Simulation summary

## WCoCuAl (P4mm), +2% uniaxial strain along [100]
r2SCAN results
c-axis lattice parameter: 6.386 Å
theoretical density: 10.88 g cm⁻³
average distance from each atom to its closest neighbor: 2.467 Å
shortest Cu–neighbor distance in the first coordination shell: 2.474 Å
largest Cu–ligand distance in the first coordination shell: 2.853 Å
mean lateral strain ε_lat: -0.735 %

## Cd1 S2 Sn1 (No. 123), uniaxially strained by +1% along [100]
r2SCAN results
c-axis lattice parameter: 5.614 Å
theoretical density: 5.487 g cm⁻³
average distance from each atom to its closest neighbor: 2.807 Å
shortest Sn–neighbor distance in the first coordination shell: 2.807 Å
largest Sn–ligand distance in the first coordination shell: 2.821 Å
mean lateral strain ε_lat: -0.338 %

## Bi1 Fe1 La2 O6 (No. 148), uniaxially strained by -1.6% along [1-100]
r2SCAN results
c-axis lattice parameter: 13.96 Å
theoretical density: 7.354 g cm⁻³
average distance from each atom to its closest neighbor: 2.123 Å
shortest O–neighbor distance in the first coordination shell: 2.015 Å
largest O–ligand distance in the first coordination shell: 2.058 Å
mean lateral strain ε_lat: 0.574 %

## B1 Ca3 N3 (No. 123), uniaxially strained by +1.5% along [100]
PBEsol results
c-axis lattice parameter: 8.038 Å
theoretical density: 2.841 g cm⁻³
average distance from each atom to its closest neighbor: 1.895 Å
shortest N–neighbor distance in the first coordination shell: 1.353 Å
largest N–ligand distance in the first coordination shell: 2.509 Å
mean lateral strain ε_lat: -0.318 %
lab value: unstrained B1 Ca3 N3 (P4/mmm): a = 3.549, c = 8.214 Å (diffraction)

## La1 Lu1 O2 S1 (No. 156), ε_biax = -0.75% in the (0001) plane
PBE results
remark: doubtful
c-axis lattice parameter: 8.138 Å
shortest O–neighbor distance in the first coordination shell: 1.972 Å

## Hf3 O8 Zr1 (No. 115), ε_biax = +1.6% in the (100) plane
PBEsol results
c-axis lattice parameter: 10.47 Å
theoretical density: 9.355 g cm⁻³
average distance from each atom to its closest neighbor: 2.065 Å
shortest Zr–neighbor distance in the first coordination shell: 2.056 Å
largest Zr–ligand distance in the first coordination shell: 2.084 Å
lattice strain Δd/d0 of the (100) planes: -1.224 %

## trigonal Se (P3121), +3% biaxial strain in the (0001) plane
r²SCAN+D3(BJ) results
c-axis lattice parameter: 4.962 Å
theoretical density: 4.614 g cm⁻³
average distance from each atom to its closest neighbor: 2.374 Å
shortest Se–neighbor distance in the first coordination shell: 2.374 Å
largest Se–ligand distance in the first coordination shell: 2.374 Å
lattice strain Δd/d0 of the (0001) planes: -1.207 %
lab value: unstrained Se (A8, P3121): a = 4.35, c = 4.96 Å; unstrained Se (α, blue, hexagonal, P3121): density = 4.79 g/cm³ (293 K)

## Be2Cr (P63/mmc), -0.8% biaxial strain in the (10-10) plane
PBE results
remark: doubtful
c-axis lattice parameter: 6.851 Å
theoretical density: 4.439 g cm⁻³
average distance from each atom to its closest neighbor: 2.192 Å
shortest Cr–neighbor distance in the first coordination shell: 2.446 Å
largest Cr–ligand distance in the first coordination shell: 2.596 Å
lattice strain Δd/d0 of the (10-10) planes: 0.326 %
lab value: unstrained Be2Cr (C14, P63/mmc): a = 4.26, c = 6.96 Å; unstrained Be2Cr (P63/mmc): density = 4.34 g/cm³ (X-ray density)

## Cl1 Cu3 S3 Te1 (No. 160), ε_biax = -1.6% in the (10-10) plane
PBE results
c-axis lattice parameter: 10.17 Å
theoretical density: 4.611 g cm⁻³
average distance from each atom to its closest neighbor: 2.319 Å
shortest Cl–neighbor distance in the first coordination shell: 2.458 Å
largest Cl–ligand distance in the first coordination shell: 2.471 Å
lattice strain Δd/d0 of the (10-10) planes: 1.421 %
lab value: unstrained Cl1 Cu3 S3 Te1 (R3m): a = 7.35, c = 10.387 Å (diffraction)

## Ca1 P1 S1 Y1 (No. 123), ε_biax = -2.4% in the (100) plane
PBEsol results
c-axis lattice parameter: 5.506 Å
theoretical density: 3.718 g cm⁻³
average distance from each atom to its closest neighbor: 2.753 Å
shortest Y–neighbor distance in the first coordination shell: 2.753 Å
largest Y–ligand distance in the first coordination shell: 2.792 Å
lattice strain Δd/d0 of the (100) planes: 1.577 %

## Mg2 O6 Si1 Ti1 (No. 146), uniaxially strained by -2% along [1-100]
PBE results
c-axis lattice parameter: 13.76 Å
theoretical density: 3.793 g cm⁻³
average distance from each atom to its closest neighbor: 1.862 Å
shortest Mg–neighbor distance in the first coordination shell: 2.024 Å
largest Mg–ligand distance in the first coordination shell: 2.208 Å
mean lateral strain ε_lat: 0.572 %

## As1 Ga2 In1 Sb2 (No. 119), uniaxially strained by -0.5% along [100]
r2SCAN results
c-axis lattice parameter: 18.47 Å
theoretical density: 5.530 g cm⁻³
average distance from each atom to its closest neighbor: 2.613 Å
shortest In–neighbor distance in the first coordination shell: 2.781 Å
largest In–ligand distance in the first coordination shell: 2.782 Å

## Br1 C1 Na1 Sr2 (No. 99), uniaxially strained by +1.5% along [100]
PBE results
c-axis lattice parameter: 5.111 Å
theoretical density: 3.129 g cm⁻³
average distance from each atom to its closest neighbor: 2.729 Å
shortest Br–neighbor distance in the first coordination shell: 3.207 Å
largest Br–ligand distance in the first coordination shell: 3.266 Å
mean lateral strain ε_lat: -0.682 %

## Ge3 W5 (No. 193), ε_biax = +1% in the (10-10) plane
PBEsol results
c-axis lattice parameter: 5.195 Å
theoretical density: 15.48 g cm⁻³
average distance from each atom to its closest neighbor: 2.554 Å
shortest W–neighbor distance in the first coordination shell: 2.531 Å
largest W–ligand distance in the first coordination shell: 3.257 Å
lattice strain Δd/d0 of the (10-10) planes: -0.992 %

## Ba1 Ca1 O6 Ti2 (No. 107)
PBE results
remark: doubtful
c-axis lattice parameter: 8.820 Å

## Se6 Sn1 Te2 W3 (No. 187)
rev-vdW-DF2 results
remark: doubtful
c-axis lattice parameter: 26.95 Å